Ti2Ni2In in P4/mbm | r2SCAN meta-GGA | average volume per atom 14.8 Å3/atom
Co₂ScSn in Fm-3m | DFT-LDA | average volume per atom 13.8 Å3/atom; vs measured: volume = 14.81 Å³/atom (diffraction)
ZrTi2PtSi4 in Pm, +0.8% biaxial strain in the (001) plane | DFT (PBEsol) | average volume per atom 15.4 Å3/atom
As₄InScY₂ in I-4m2 | r2SCAN meta-GGA | average volume per atom 23.6 Å3/atom
wurtzite CdTe, -0.8% (10-10) biaxial strain | bond-order (force field) | average volume per atom 33.8 Å3/atom; vs measured: unstrained CdTe (F-43m): volume = 34.01 Å³/atom (diffraction)
Ir₂MnTa in Pmmm, +0.75% (001) biaxial strain | PET-OMat-S (machine-learned potential) (remark: not the ground state) | average volume per atom 14.8 Å3/atom
Ag₅AlPd in P1, P = 12 GPa | DFT (PBEsol) | average volume per atom 14.8 Å3/atom
6H-Ba₄O₉Ta₂ in P6₃/m, +1.2% strain applied along the [1-100] axis | r2SCAN meta-GGA | average volume per atom 17.8 Å3/atom; vs measured: unstrained Ba4O9Ta2 (P63/m): volume = 17.83 Å³/atom (diffraction)
Ag3AlGa2S6 in P31c | DFT (PBEsol) | average volume per atom 18.2 Å3/atom
Ag₃PS₄ in Pmn2₁ | PET-OMat-S+D3(BJ) (machine-learned potential) | average volume per atom 20.6 Å3/atom; vs measured: volume = 21.32 Å³/atom (diffraction)
Al₈Ir₃Pt₂Rh₃ in Fmm2, Fmm2 ordering, 71% unlike pairs | DFT (PBEsol) | average volume per atom 13.5 Å3/atom
AlO₃Sr in Pm-3m | HSE06 hybrid DFT | average volume per atom 10.9 Å3/atom